Calculated properties

rhombohedral ScZn₂SbO₆ (R3, #146), uniaxial [0001] strain of +3.6%
functional: HSE06
calculated bandgap: 4.35 eV

tetragonal copper scandium zirconium oxide CuSc₂ZrO (P4/mmm, #123)
functional: HSE06
C33: 284.5 GPa
C44: 78.04 GPa
VRH Poisson's ratio: 0.216
polycrystalline longitudinal sound velocity: 6.690 km/s
transverse wave speed cT in a polycrystalline solid: 4.027 km/s
θD from elastic constants: 522.1 K

AlTaPt2 (Pmm2), on the lattice of MgTaPt2
functional: HISS+SOC
calculated bandgap: 0.00 eV

triclinic CuSeO₃ (P1̄, #2)
functional: rVV10+SOC
remark: not the ground state
maximum local spin moment: 0.569 Bohr magnetons
max. abs. orbital moment on a single atom: 0.059 Bohr magnetons
measured: CuSeO3 (monoclinic, P21/c): ordered moment = 0.46 μB (for Cu, 1.5 K, neutron diffraction)